Simulation summary

With PBEsol+DMFT, we obtain for Nd2MnReSn2 intermetallic (P-4m2) (P = 1.5 GPa) (remark: 4f levels left out) a theoretical band gap of 0.00 eV.
Calculations on the lithium bismuth selenide Li3BiSe4 (Cmmm) with HSE06 yield a theoretical band gap of 0.00 eV.
With HSE06, we obtain for CdHg3S4 (P-43m) (-1.5% biaxial strain in the (110) plane) a theoretical band gap of 0.79 eV.
When CuNiO2 (phase not stated) is measured, the band gap is 2.4 eV (sol-gel film on p-Si). With r²SCAN, we obtain for the copper nickel oxide CuNiO2 (C2/m) (parallel spins) a theoretical band gap of 0.33 eV.
With SCAN, we obtain for Sc4AsTeSeS (Imma) (Imma atomic arrangement with 100% mixed pairs) a theoretical band gap of 0.00 eV.
With r²SCAN, we obtain for URh2Ga2 intermetallic (Fmmm) a theoretical band gap of 0.00 eV.
Calculations on TiNbNi2Zn2 intermetallic (P-3m1) (+1.5% equibiaxial strain in (0001)) with WC yield a theoretical band gap of 0.00 eV.
Calculations on MgCu2SiSSe3 (Cm) (+1.6% biaxial strain in the (001) plane) with WC yield a theoretical band gap of 0.86 eV.
With HSEsol, we obtain for Pb3SnS2Se2 (Pmm2) (uniaxial strain ∥ [100]: +1.5%) a theoretical band gap of 0.31 eV.
Experimentally, MgSiN2 (Pna21) has a band gap of 5.6 eV (wurtzite-type superstructure, orthorhombic, powder, X-ray absorption and emission spectroscopy). Calculations on orthorhombic MgSiN2 with r²SCAN yield a theoretical band gap of 4.80 eV.
With HLE17, we obtain for GdAgOSe (P4/nmm) (at the lattice parameters of LaAgOSe) a theoretical band gap of 0.52 eV.
With HSE06, we obtain for NbIr2Co (Amm2) a theoretical band gap of 0.00 eV.
With r²SCAN, we obtain for Sr5SSe4 (Immm) (at the lattice parameters of Ba5SSe4) a theoretical band gap of 2.93 eV.
Calculations on Sc2Ti2MoAl3 intermetallic (I-4m2) with r2SCAN+rVV10 yield a theoretical band gap of 0.00 eV.
With HSE06, we obtain for In5SnSb2AsTe (P1) (+3% biaxial strain in the (001) plane, other dimensions held) a theoretical band gap of 0.00 eV.
Calculations on Mo3V intermetallic (Cmcm) with r²SCAN yield a theoretical band gap of 0.00 eV.
With r2SCAN+D3(BJ), we obtain for C2H10N2OTe3W (P2_1/c) a theoretical band gap of 1.47 eV.
Calculations on SnHg5S3TeSe2 (Cm) with HSE06 yield a theoretical band gap of 0.00 eV.
Measurements on unstrained MgSiO3 (enstatite, Pbca) find a band gap of 8.8 eV (300 K, normal-incidence specular reflectance). Calculations on high-pressure clinoenstatite (MgSiO3) (C2/c) (-1% biaxial strain in the (100) plane) with DD-RSH-CAM yield a theoretical band gap of 9.02 eV.
With LDA, we obtain for the thallium aluminum tungsten oxide TlAlW2O8 (P-3m1) a theoretical band gap of 4.66 eV.
Calculations on Ge2H6Cl5SeTa (Cmc2_1) with PBEsol0+SOC yield a theoretical band gap of 4.15 eV.
With HSEsol, we obtain for CH5NS2 (Pc) (at 4 GPa) a theoretical band gap of 2.11 eV.
Calculations on the tantalum rhenium telluride TaReTe4 (Pmmn) with HSE06 yield a theoretical band gap of 0.98 eV.
With DSH+SOC, we obtain for AuAlSiSe4 (I-4) a theoretical band gap of 2.55 eV.